## tetragonal SrBaRu2O6 [I-42m]
DFT-PBE results
mean atomic volume: 12.8 Å3/atom

## monoclinic Ga3AlO6 [Cm], at 3 GPa
SevenNet-l3i5 (machine-learned potential) results
mean atomic volume: 10.4 Å3/atom

## wurtzite MgS [P63mc], started as Cmc21
DFT-PBEsol results
bulk elastic modulus: 58 GPa
measured: MgS (Fm-3m): bulk modulus = 78.9 GPa (powder, high-pressure equation of state)

## rhombohedral Ru4Ge3Sn [R3]
MACE-MPA-0 (machine-learned potential) results
mean atomic volume: 15.4 Å3/atom

## PbGeTi2O6 [P4/mmm]
DFT-PBEsol results
remark: without LO-TO splitting
highest phonon wavenumber at q = 0 (without LO–TO splitting): 765 cm⁻¹

## orthorhombic Ag5NiSn2 [Pmm2]
PET-OMat-S (machine-learned potential) results
remark: without LO-TO splitting
highest phonon wavenumber at q = 0 (without LO–TO splitting): 156 cm⁻¹

## HfZrS4, two-dimensional (2D) nanosheet
LAK results
valence band maximum below the vacuum level: 6.82 eV

## orthorhombic TiTa [Cmmm]
DFT-PBEsol results
DOS within ~0.2 eV of EF: 1.739 states/eV per atom
Fermi-surface average of vF: 3.610 10⁵ m/s

## aluminum arsenide, +1.2% uniaxial strain along [001]
CHGNet 0.3.0 (machine-learned potential) results
mean atomic volume: 23.5 Å3/atom
measured: unstrained AlAs (F-43m): volume = 22.67 Å³/atom (diffraction)

## 24R-silicon carbide [R3m], at 3 GPa
non-SCC DFTB (tight binding) results
mean atomic volume: 10.4 Å3/atom
measured: SiC (24-layer polytype, R3m) at ambient pressure: volume = 10.37 Å³/atom (diffraction)

## hexagonal Tb8MnTl3 [P6_3mc]
DFT-PBE results
ΔHf: -0.20 eV atom⁻¹

## rhombohedral Cd3Fe2As3P7 [R3m]
DFT-PBE results
lattice constant a: 7.652 Å
lattice constant c: 18.70 Å

## Mn4AuZn3 [P4/mmm]
MACE-MPA-0 (machine-learned potential) results
lowest optical-branch frequency at the BZ center (negative for an imaginary mode): 72.28 cm⁻¹

## GaAlNSb [P3m1]
r²SCAN+rVV10 results
DOS within ~0.2 eV of EF: 0.323 states/eV per atom

## monoclinic yttrium orthoaluminate [Cm]
HSE06@PBE results
calculated minimum direct energy gap: 4.147 eV

## MgZn3Se4 [Cm]
MACE-MPA-0 (machine-learned potential) results
bulk elastic modulus: 53 GPa

## trigonal HgZnTe2 [P3m1]
DFT-PBE results
mean atomic volume: 33.1 Å3/atom

## hexagonal GaAlNAs [P-6m2]
DFT-PBE results
Fermi-surface average of vF: 3.324 10⁵ m/s

## cubic ThFe2 [Fd-3m], at 6 GPa
MACE-MPA-0 (machine-learned potential) results
mean atomic volume: 16.1 Å3/atom
measured: ThFe2 (I4/mmm) at ambient pressure: volume = 26.69 Å³/atom (diffraction)

## monoclinic Zr3Ti3C2N4 [Cm]
PET-MAD-S 1.6 (machine-learned potential) results
mean atomic volume: 11.1 Å3/atom

## wurtzite BeS [P63mc]
DFT (LDA) results
bulk elastic modulus: 105 GPa
measured: BeS (F-43m): bulk modulus = 105 GPa

## monoclinic FeNiS4 [P2/m], -1% uniaxial strain along [100]
DFT (LDA) results
distance from S to its farthest first-shell neighbor: 2.291 Å
average transverse strain: 0.278 %

## orthorhombic tridymite (silica) [C222_1], +4.5% uniaxial strain along [010], other dimensions held
DFT-r2SCAN results
calculated energy band gap: 6.16 eV
measured: unstrained SiO2 (phase not stated): band gap = 9.0 eV (300 K)

## rhombohedral lithium thiogallate [R3m]
DFT-PBE results
remark: without LO-TO splitting
highest phonon wavenumber at q = 0 (without LO–TO splitting): 420 cm⁻¹